{"compound": "monoclinic InTaO3 (indium tantalum oxide)", "space_group": "C2/m, no. 12", "system": "(100) surface, 9.5 Å film", "method": "HISS", "conduction band minimum below the vacuum level [eV]": 4.15}
{"compound": "(001)-oriented CrB-type manganese monoboride surface", "system": "4.4 Å film", "method": "HSEsol", "density of states within about 0.2 eV of the Fermi energy [states/eV per atom]": 0.215, "spin polarisation of the electronic states near the Fermi level [%]": 5.33, "largest on-site spin moment [Bohr magnetons]": 3.462}
{"compound": "(110)-oriented monoclinic intermetallic Pd2Au6Al surface", "space_group": "C2/m, no. 12", "system": "5.8 Å film", "method": "hybrid DFT (HSE06)", "remark": "doubtful", "work function [eV]": 4.70}
{"compound": "Cu3AgSb4S8", "space_group": "Pm", "method": "PET-MAD-S 1.6 (machine-learned potential)", "volume per atom [A^3/atom]": 21.7}
{"compound": "spinel ZnGa2O4", "space_group": "Fd-3m", "system": "Se substituting for Zn, 12.5% Se", "method": "HISS+SOC", "theoretical largest spacing between adjacent energy levels near the Fermi level [eV]": 3.299, "theoretical electronic gap between occupied and empty levels [eV]": 3.299}
{"compound": "orthorhombic Ca2HfPt7P3 (calcium hafnium platinum phosphide)", "space_group": "F222, no. 22", "method": "DFT-PBEsol", "density of states within about 0.4 eV of the Fermi energy [states/eV per atom]": 0.334}
{"compound": "triclinic potassium germanium chloride", "space_group": "P-1, no. 2", "system": "neutral native germanium interstitial (Ge_i), 30-atom cell, from the pure elements", "method": "BEEF-vdW", "remark": "doubtful: it includes the strain energy of another functional's geometry", "defect formation enthalpy ΔHf [eV]": 2.03}
{"compound": "orthorhombic Rb2PdO2 (rubidium palladium oxide)", "space_group": "Immm, no. 71", "method": "DFT-PBEsol", "theoretical minimum direct energy gap [eV]": 1.419}
{"compound": "tetragonal Cs5AgBr4 (cesium silver bromide)", "space_group": "I4/mmm, no. 139", "system": "(110) surface, 10.8 Å film", "method": "DFT (r2SCAN)", "surface energy γ [J m⁻²]": 0.09}
{"compound": "Ca4MgTe3S2", "space_group": "Imm2", "method": "SevenNet-0 (machine-learned potential)", "volume per atom [A^3/atom]": 28.1}
{"compound": "tetragonal intermetallic U2Rh2In", "space_group": "P4/mbm, no. 127", "method": "hybrid DFT (HSE06)", "theoretical bandgap energy [eV]": 0.00, "experiment": "band gap = 0 eV (a metal, no gap)"}
{"compound": "rhombohedral Y8Ge3PS4", "space_group": "R-3m, no. 166", "system": "neutral native germanium interstitial (Ge_i), 32-atom cell", "method": "r²SCAN+SOC", "density of states within about 0.4 eV of the Fermi energy [states/eV per atom]": 0.224}
{"compound": "MgTaGe", "system": "(001) film, about 14 Å thick (on the ordered crystal's own axes), with Cd for the outermost Mg", "method": "DFT (r2SCAN)", "work function [eV]": 4.40}
{"compound": "monoclinic Y3Ni7Ge4 (yttrium nickel germanide)", "space_group": "C2/m, no. 12", "system": "neutral yttrium monovacancy (V_Y) (site 2 of 2), 28-atom cell, from the pure elements", "method": "r²SCAN-L", "remark": "doubtful: it includes the strain energy of another functional's geometry", "defect formation enthalpy ΔHf [eV]": 3.62}
{"compound": "tetragonal intermetallic Ca2ZnSn", "space_group": "P4/mmm, no. 123", "system": "neutral antisite tin on the zinc sublattice (Sn_Zn), 32-atom cell", "method": "vdW-DF2", "density of states within about 0.4 eV of the Fermi energy [states/eV per atom]": 0.461}
{"compound": "monoclinic ordered Sc0.125In0.75Ga0.125N", "space_group": "C2/m, no. 12", "system": "neutral native nitrogen interstitial (N_i), 32-atom cell", "method": "DFT (r2SCAN)", "largest displacement of a host atom [Å]": 0.513}
{"compound": "monoclinic intermetallic V2MnPd6", "space_group": "C2/m, no. 12", "method": "vdW-DF-C09", "remark": "doubtful", "magnetization M [Bohr magnetons per atom]": 0.29}
{"compound": "Ti2Nb3Ru5", "space_group": "C2/m", "system": "(100) surface, 19.4 Å film", "method": "hybrid DFT (HSE06)", "remark": "doubtful: it includes the strain energy of another functional's geometry", "surface energy γ [J m⁻²]": 2.49}
{"compound": "rhombohedral ordered ScHf0.75Zr0.25N2", "space_group": "R-3m, no. 166", "system": "phosphorus substitutional on nitrogen (P_N) (next to 2 Hf, 3 Sc and 1 Zr), 1 in 16", "method": "optB88-vdW", "remark": "doubtful: it includes the strain energy of another functional's geometry", "substitutional energy [eV]": 4.08}
{"compound": "α-dicobalt silicide", "system": "tin substitutional on cobalt (Sn_Co) (site 1 of 2), 1 in 16", "method": "optB86b-vdW", "remark": "doubtful: it includes the strain energy of another functional's geometry", "substitutional energy [eV]": 2.32}
{"compound": "monoclinic intermetallic CaMg11Pd", "space_group": "C2/m, no. 12", "method": "AM05", "density of states within about 0.4 eV of the Fermi energy [states/eV per atom]": 0.475}
{"compound": "CaLaS2", "space_group": "P4/mmm", "system": "(110) surface, 14.3 Å film", "method": "optB88-vdW", "remark": "doubtful: it includes the strain energy of another functional's geometry", "surface energy γ [J m⁻²]": 0.74}
{"compound": "tetragonal Ta2NbO6 (tantalum niobium oxide)", "space_group": "P42/mnm, no. 136", "system": "neutral tantalum monovacancy (V_Ta), 36-atom cell", "method": "DFT-PBEsol", "density of states within about 0.4 eV of the Fermi energy [states/eV per atom]": 0.275}
{"compound": "monoclinic ordered Mg2TiSi0.5Ge0.5N4", "space_group": "Pm, no. 6", "method": "MN15-L", "theoretical bandgap energy [eV]": 3.29}